First-principles data

r²SCAN+rVV10 run on orthorhombic intermetallic SrCa3Ni [Pmn21] finished: reflectance at 450 nm = 60 %, reflectance at 550 nm = 66 %, reflectance at 633 nm = 69 %, reflectance at 650 nm = 69 %
r²SCAN+U run on orthorhombic MgFe2O4 (magnesium iron oxide) [Cmcm] finished: dE_g/dP = -12.0 meV/GPa, calculated change in band gap per unit volumetric strain = 2.29 eV, calculated hydrostatic deformation potential of the lowest direct gap (dE/d ln V) = 2.29 eV, logarithmic derivative of the magnetic moment with respect to volume = 0.09, bulk modulus of elasticity = 191 GPa; vs experimental value: MgFe2O4 (alloy, Fd-3m): bulk modulus = 176.3 GPa (ultrasonics at 300 MPa)
r²SCAN+rVV10 run on MgPuBr6 [P-31m] finished: electron effective mass = 38.00 m_0
r2SCAN run on monoclinic Sc2AlGe (scandium aluminum germanide) [P21/m] finished: L* = 73, CIE a* = -3, yellowness (b*) = 0.00, colour coordinate C* (CIELAB) = 3
r2SCAN run on monoclinic intermetallic Cu2AgZn2Ga2 [C2/m] finished: Vzz at the Zn nucleus = -1.60 ×10²¹ V/m², ηQ(Zn) = 0.19, size of the Zn NMR quadrupolar coupling CQ = 4.73 MHz, highest ν_NQR(Zn) = 1.41 MHz, Vzz at the Ga nucleus = -4.36 ×10²¹ V/m², ηQ(Ga) = 0.25
r²SCAN+rVV10 run on tetragonal Ca8As5I [I-4] finished: electron effective mass = 1.80 m_0
r2SCAN run on orthorhombic intermetallic Ni5Cu3 [Cmmm] finished: calculated bandgap = 0.00 eV
r2SCAN run on Ti3MnRu2Al3 [P-62m] (remark: metallic, and in good metals electrons carry most of the heat) finished: bulk modulus divided by modulus of rigidity = 2.65, longitudinal sound velocity vL = 6.50 km s⁻¹, transverse sound velocity = 3.25 km s⁻¹, average sound velocity = 3.65 km s⁻¹, Debye characteristic temperature = 445 K, κL,min = 1.2 W/m·K
r2SCAN run on tetragonal intermetallic CoSn2 [I4/mcm] finished: Vzz at the Co nucleus = -1.24 ×10²¹ V/m², ηQ(Co) = 0.00, size of the Co NMR quadrupolar coupling CQ = 12.6 MHz, highest ν_NQR(Co) = 2.70 MHz, Vzz at the Sn nucleus = -10.4 ×10²¹ V/m², ηQ(Sn) = 0.10
r2SCAN run on orthorhombic Ba2MoN3 (barium molybdenum nitride) [Cmce] finished: mean Bader basin volume V_Bader of Ba = 26.1 Å^3, mean Bader basin volume V_Bader of Mo = 12.7 Å^3, mean Bader basin volume V_Bader of N = 17.8 Å^3
r2SCAN run on ScZrRu [C2/m] finished: size of the Zr NMR quadrupolar coupling CQ = 25.5 MHz, highest ν_NQR(Zr) = 7.10 MHz, Vzz at the Ru nucleus = -15.4 ×10²¹ V/m², ηQ(Ru) = 0.64, size of the Ru NMR quadrupolar coupling CQ = 171 MHz, highest ν_NQR(Ru) = 48.1 MHz
r2SCAN run on hexagonal AuSc4N3 (gold scandium nitride) [P63/mmc] finished: wavelength of the reflectance dip = 470 nm, reflectance at the dip = 17 %